Relaxed structures from a DFT study of Pb on Ba's site in BaTiO3 (P4mm)

They can include metastable forms and reference structures, such as a clean host or a free molecule. Learned potentials proposed many of the starting structures, and made any amorphous part.

A periodic cell (Ba11O36PbTi12), relaxed in r2SCAN with forces of up to 0.21 eV/Å left:
60
Lattice="-3.972 -7.944 -4.1134 3.972 -7.944 4.1134 -7.944 3.972 4.1134" pbc="T T T"
Ti -5.982 -5.97 -2.154
O -1.976 -11.929 -1.996
O -3.96 -9.943 -1.972
O -5.958 -7.94 -1.972
O -1.96 -7.946 -1.974
O -7.922 -5.949 -2.003
O -3.954 -5.936 -1.98
O -1.973 -3.963 -2
Ba -0.031 -11.903 -0.022
Ba -3.985 -7.931 -0.019
Ba -0.02 -7.932 -0.011
Ba -7.959 -3.968 -0.026
Ba -3.987 -3.961 -0.002
Ba -0.031 -3.957 -0.019
O -1.974 -13.909 0.12
O -5.961 -9.921 0.141
O -1.989 -9.92 0.133
O -5.956 -5.955 0.13
O -1.985 -5.954 0.129
O -9.931 -5.95 0.12
O -5.958 -1.98 0.118
O -1.976 -1.969 0.118
Ti -5.977 -9.917 1.98
Ti -2.027 -9.924 1.972
Ti -6.009 -5.952 1.97
Ti -10 -5.901 1.952
Ti -2.038 -5.946 1.969
Ti -9.998 -1.996 1.957
Ti -5.997 -1.989 1.964
Ti -2.003 -1.954 1.955
O -1.968 -11.912 2.117
O -3.963 -9.928 2.124
O 0.024 -9.916 2.116
O -5.96 -7.945 2.132
O -1.978 -7.944 2.128
O -7.929 -5.951 2.112
O -3.956 -5.957 2.121
O 0.025 -5.967 2.122
O -5.951 -3.965 2.124
O -1.97 -3.973 2.121
O -7.923 -1.982 2.109
O -3.952 -1.977 2.111
O -5.958 0.015 2.129
O -5.976 -11.91 2.156
O -7.927 -9.963 2.155
O 2.037 -7.948 2.165
Ba -3.98 -7.933 4.101
Ba -0.017 -7.941 4.106
Ba -3.979 -3.959 4.083
Ba -0.019 -3.962 4.11
Ba -3.984 0.007 4.094
O -5.966 -9.925 4.236
O -5.956 -5.943 4.242
O -1.988 -5.947 4.247
O -5.955 -1.985 4.239
Ti -6.01 -5.962 6.088
Ti -2.013 -5.965 6.092
Ti -6.012 -1.942 6.084
O -3.949 -5.923 6.26
Pb -4.031 -3.949 7.938

A periodic cell (Ba25O78PbTi26), relaxed in r2SCAN with forces of up to 0.10 eV/Å left:
130
Lattice="11.9159 3.972 0 0 11.9159 -4.1134 3.972 0 12.3402" pbc="T T T"
Ti 5.924 9.932 -2.158
Ti 9.907 9.95 -2.156
Ti 1.927 9.963 -2.178
Ti 9.92 13.931 -2.169
O 1.969 7.942 -2.012
O 5.95 7.94 -2.001
O 3.968 9.929 -2.013
O 7.937 9.927 -2.005
O 11.898 9.93 -2.003
O 1.987 11.913 -1.988
O 5.952 11.918 -2.007
O 9.918 11.919 -2.012
O 7.942 13.907 -2.012
O 11.907 13.891 -1.99
Ba 3.95 3.972 -0.02
Ba 7.929 3.974 -0.02
Ba 11.896 7.94 -0.023
Ba 3.946 7.953 -0.032
Ba 7.927 7.951 -0.024
Ba 3.957 11.917 -0.035
Ba 7.93 11.923 -0.033
Ba 11.898 11.918 -0.025
O 1.96 1.978 0.105
O 5.946 1.986 0.108
O 9.928 5.946 0.108
O 1.97 5.963 0.112
O 5.942 5.964 0.115
O 1.969 9.934 0.121
O 5.944 9.933 0.118
O 9.913 9.934 0.115
O 9.916 13.907 0.122
Ti 1.93 1.961 1.938
Ti 9.921 5.94 1.945
Ti 5.928 1.984 1.951
Ti 1.967 5.95 1.952
Ti 5.938 5.961 1.956
Ti 1.966 9.93 1.953
Ti 5.938 9.932 1.959
Ti 9.912 9.926 1.956
Ti 9.91 13.904 1.959
O 3.968 1.985 2.098
O 1.973 3.973 2.099
O 5.946 3.979 2.108
O 9.908 3.976 2.127
O 3.961 5.963 2.108
O 7.941 5.962 2.101
O 11.911 5.97 2.123
O 1.971 7.947 2.112
O 5.947 7.948 2.113
O 9.918 7.942 2.104
O 3.96 9.933 2.111
O 7.932 9.931 2.114
O 11.902 9.933 2.11
O 5.944 11.919 2.112
O 9.913 11.918 2.114
O 11.902 13.907 2.115
Ba 3.953 3.966 4.075
Ba 7.922 3.972 4.086
Ba 11.897 3.973 4.074
Ba 3.951 7.943 4.084
Ba 7.931 7.942 4.087
Ba 11.898 7.944 4.083
Ba 3.952 11.918 4.083
Ba 7.924 11.916 4.089
Ba 11.9 11.915 4.082
O 1.97 1.985 4.232
O 5.944 1.986 4.229
O 5.942 5.962 4.232
O 9.916 5.958 4.235
O 5.938 9.935 4.24
O 9.916 9.931 4.232
O 13.888 9.929 4.23
O 9.915 13.906 4.237
O 13.891 13.91 4.243
Ti 5.937 1.984 6.069
Ti 5.936 5.959 6.074
Ti 9.909 5.959 6.072
Ti 13.883 5.953 6.064
Ti 5.939 9.925 6.084
Ti 9.91 9.931 6.074
Ti 13.885 9.921 6.069
Ti 9.9 13.903 6.076
Ti 13.864 13.892 6.083
O 3.958 1.989 6.222
O 7.929 1.991 6.229
O 5.942 3.975 6.225
O 9.915 3.977 6.229
O 13.887 3.976 6.225
O 3.958 5.96 6.225
O 7.928 5.963 6.227
O 11.902 5.961 6.226
O 9.916 7.949 6.226
O 13.888 7.947 6.224
O 5.936 7.952 6.227
O 7.933 9.941 6.226
O 11.908 9.936 6.222
O 9.923 11.923 6.226
O 13.897 11.925 6.226
O 11.914 13.913 6.224
O 3.968 9.964 6.255
O 5.917 11.921 6.253
Pb 3.93 11.924 7.948
Ba 3.955 3.976 8.2
Ba 7.921 3.976 8.204
Ba 11.897 3.977 8.197
Ba 11.894 7.946 8.2
Ba 3.949 7.958 8.204
Ba 7.925 7.95 8.205
Ba 7.912 11.916 8.205
Ba 11.899 11.919 8.208
O 5.939 5.961 8.343
O 9.914 5.96 8.349
O 5.933 9.938 8.331
O 9.92 9.933 8.34
O 13.886 9.928 8.342
O 13.897 13.919 8.334
O 5.936 1.984 8.351
O 13.892 5.955 8.355
Ti 5.939 1.997 10.194
Ti 5.929 5.979 10.186
Ti 9.893 5.959 10.189
Ti 13.863 5.979 10.194
O 7.931 1.983 10.339
O 5.935 3.969 10.34
O 9.917 3.974 10.341
O 11.914 5.948 10.34
O 7.931 5.957 10.337
O 13.895 7.934 10.339
O 3.963 1.954 10.371
O 13.927 3.971 10.377

A periodic cell (Ba11O36PbTi12), relaxed in HSE06 with forces of up to 0.21 eV/Å left:
60
Lattice="-3.972 -7.944 -4.1134 3.972 -7.944 4.1134 -7.944 3.972 4.1134" pbc="T T T"
Ti -5.984 -5.971 -2.177
O -1.974 -11.932 -1.989
O -3.946 -9.942 -1.964
O -5.965 -7.934 -1.965
O -1.958 -7.944 -1.956
O -7.915 -5.946 -1.994
O -3.942 -5.933 -1.966
O -1.969 -3.961 -1.989
Ba -3.998 -7.932 -0.04
Ba -7.982 -3.969 -0.026
Ba -3.996 -3.962 -0.025
O -1.989 -13.896 0.147
O -1.983 -1.981 0.144
O -5.959 -9.92 0.168
O -1.991 -9.924 0.159
O -9.924 -5.953 0.15
O -5.959 -5.952 0.161
O -1.987 -5.954 0.154
O -5.957 -1.979 0.154
Ti -10.017 -5.892 1.934
Ti -10.012 -2.002 1.933
Ti -2.02 -1.949 1.934
Ti -5.989 -9.908 1.963
Ti -2.04 -9.924 1.952
Ti -6.031 -5.95 1.957
Ti -2.052 -5.943 1.951
Ti -6.018 -1.992 1.955
O -1.976 -11.906 2.129
O -3.956 -9.932 2.128
O 0.035 -9.919 2.119
O -5.951 -7.944 2.135
O -1.978 -7.945 2.134
O -7.909 -5.953 2.128
O -3.939 -5.955 2.128
O 0.038 -5.969 2.119
O -5.939 -3.962 2.128
O -1.969 -3.973 2.125
O -7.903 -1.981 2.124
O -3.934 -1.976 2.118
O -5.944 0.02 2.128
O -5.965 -11.906 2.151
O -7.914 -9.958 2.158
O 2.041 -7.952 2.169
Ba -7.976 -7.949 4.077
Ba -3.996 -7.939 4.093
Ba -0.008 -7.939 4.075
Ba -7.965 -3.96 4.084
Ba -3.988 -3.957 4.072
Ba -0.02 -3.968 4.082
Ba -7.97 0.02 4.073
Ba -3.997 0.008 4.086
O -5.951 -9.917 4.264
O -1.982 -5.951 4.274
O -5.955 -5.947 4.267
O -5.953 -1.984 4.267
Ti -6.02 -5.975 6.065
Ti -2.01 -5.973 6.072
Ti -6.025 -1.93 6.068
O -3.936 -5.925 6.265
Pb -4.023 -3.96 7.85

A periodic cell (Ba11O36PbTi12), relaxed in DD-RSH-CAM with forces of up to 0.24 eV/Å left:
60
Lattice="-3.972 -7.944 -4.1134 3.972 -7.944 4.1134 -7.944 3.972 4.1134" pbc="T T T"
Ti -5.981 -5.972 -2.182
O -1.979 -11.935 -1.993
O -3.944 -9.943 -1.968
O -5.969 -7.934 -1.967
O -1.962 -7.945 -1.96
O -7.914 -5.947 -1.994
O -3.94 -5.931 -1.968
O -1.974 -3.96 -1.992
Ba -0.038 -11.92 -0.038
Ba -3.998 -7.931 -0.04
Ba -7.98 -3.97 -0.027
Ba -3.997 -3.963 -0.024
O -1.987 -1.984 0.147
O -1.993 -13.892 0.152
O -5.958 -9.919 0.18
O -1.993 -9.922 0.168
O -9.922 -5.957 0.156
O -5.959 -5.953 0.17
O -1.989 -5.955 0.162
O -5.957 -1.979 0.161
Ti -10.017 -5.891 1.93
Ti -2.051 -5.944 1.949
Ti -10.012 -2.005 1.929
Ti -2.016 -1.947 1.928
Ti -5.983 -9.905 1.965
Ti -2.04 -9.924 1.952
Ti -6.027 -5.95 1.957
Ti -6.015 -1.991 1.952
O -1.979 -11.905 2.129
O -3.955 -9.931 2.13
O 0.037 -9.919 2.117
O -5.955 -7.943 2.136
O -1.98 -7.945 2.135
O -7.904 -5.952 2.127
O -3.936 -5.954 2.129
O 0.041 -5.968 2.116
O -5.942 -3.962 2.128
O -1.97 -3.974 2.124
O -7.899 -1.981 2.122
O -3.931 -1.976 2.118
O -5.947 0.021 2.126
O -5.969 -11.907 2.151
O -7.912 -9.96 2.159
O 2.042 -7.954 2.168
Ba -3.995 -7.937 4.093
Ba -0.007 -7.938 4.076
Ba -7.97 -3.96 4.08
Ba -3.986 -3.955 4.065
Ba -0.02 -3.965 4.082
Ba -7.974 0.019 4.07
Ba -3.995 0.008 4.084
O -5.949 -9.914 4.269
O -1.981 -5.95 4.284
O -5.957 -5.948 4.276
O -5.955 -1.984 4.277
Ti -6.022 -5.98 6.065
Ti -2.004 -5.974 6.072
Ti -6.025 -1.929 6.069
O -3.932 -5.922 6.265
Pb -4.026 -3.959 7.816
